Calculated properties

We ran PET-MAD-S 1.6 (machine-learned potential) on Cd4HgS4Te (space group I-4m2, tetragonal) and found that its cell volume per atom is 27.3 A^3/atom. When CdHgZn2Te4 (space group R3m, rhombohedral) is calculated with Stillinger-Weber (force field), the cell volume per atom is 31.0 A^3/atom. When PbZn4Te2Se3 (space group Cm, monoclinic) is calculated with HSEsol+SOC, the cell volume per atom is 26.7 A^3/atom. When ikunolite (Bi4S3) (space group R-3m, rhombohedral) is calculated with PET-OMAD-S (machine-learned potential), the cell volume per atom is 27.3 A^3/atom. In the lab, it shows a volume of 27.83 Å³/atom (diffraction). We ran r2SCAN on chalcopyrite magnesium silicon phosphide (ε_[100] = +3%, uniaxial) and found that its cell volume per atom is 20.9 A^3/atom. Measurements on unstrained MgSiP2 (I-42d) find a volume of 20.65 Å³/atom (diffraction). When Ga3Al2P2Sb3 (space group R3m, rhombohedral) (under biaxial strain of -0.5% in the (0001) plane) is calculated with r2SCAN, the cell volume per atom is 25.1 A^3/atom. We ran r²SCAN+rVV10 on Y2Sc2InN5 (space group Immm) and found that its cell volume per atom is 12.9 A^3/atom. We ran r2SCAN on Li6AsP (space group P-6m2, hexagonal) ((1+1) SL) and found that its cell volume per atom is 15.2 A^3/atom. When rhombohedral lead zirconium oxide (space group R3c, rhombohedral) is calculated with PBEsol (remark: doubtful), the cell volume per atom is 14.2 A^3/atom. In the lab, PbZrO3 (Pbam) shows a volume of 14.25 Å³/atom (300 K, diffraction). We ran r2SCAN on Ru2As3Bi (space group Pm, monoclinic) and found that its cell volume per atom is 18.7 A^3/atom. We ran r²SCAN+rVV10 on orthorhombic nickel monosilicide (space group Pnma, orthorhombic) and found that its cell volume per atom is 11.8 A^3/atom. When it is measured, the volume is 12.09 Å³/atom (diffraction). When Sn3Si7 (space group I-4m2, tetragonal) (under biaxial strain of -1% in the (001) plane) is calculated with SevenNet-0 (machine-learned potential) (remark: doubtful: it relaxed to a cell whose proportions differ from the given one's by over 8%), the cell volume per atom is 23.8 A^3/atom. When Hg2SSe (space group Pmm2, orthorhombic) is calculated with PBEsol, the cell volume per atom is 27.1 A^3/atom. We ran PBEsol on Cu2HgSnTe4 (space group I-42m) (+2.25% biaxial strain in the (001) plane) and found that its cell volume per atom is 29.9 A^3/atom. When BaAgSb (space group P63/mmc, hexagonal) is calculated with PBEsol, the cell volume per atom is 30.4 A^3/atom. Experiment gives it a volume of 30.99 Å³/atom (diffraction). When 4H-germanium (ε_[11-20] = -0.8%, uniaxial) is calculated with Tersoff (force field), the cell volume per atom is 22.5 A^3/atom. In the lab, unstrained Ge (Fd-3m) shows a volume of 22.64 Å³/atom (298 K, diffraction). We ran r²SCAN+D3(BJ)+SOC on BaCa4Cd (space group P4/mmm) (-3% biaxial strain in the (001) plane) and found that its cell volume per atom is 39.5 A^3/atom. We ran LDA on WSTe (space group P-6m2, hexagonal) and found that its cell volume per atom is 20.4 A^3/atom. We ran HSE06 on MoPdNi2Ge2 (space group P4mm, tetragonal) (ε_[001] = -1.5%, uniaxial) and found that its cell volume per atom is 13.4 A^3/atom. We ran SevenNet-l3i5 (machine-learned potential) on Sn5S3Te2 (space group C2/m, monoclinic) and found that its cell volume per atom is 27.6 A^3/atom. We ran HSE06 on Tl3In2Cl2Br3 (space group Cm, monoclinic) (under biaxial strain of -1.2% in the (001) plane) and found that its cell volume per atom is 36.1 A^3/atom. We ran rVV10 on Ti2InAl (space group P4/mmm, tetragonal) and found that its cell volume per atom is 17.8 A^3/atom. We ran r2SCAN on BaZrAsPO8 (space group Cm, monoclinic) (under biaxial strain of -1.6% in the (001) plane) and found that its cell volume per atom is 15.2 A^3/atom. We ran r2SCAN on CdMgSSe (space group Cm) and found that its cell volume per atom is 25.7 A^3/atom.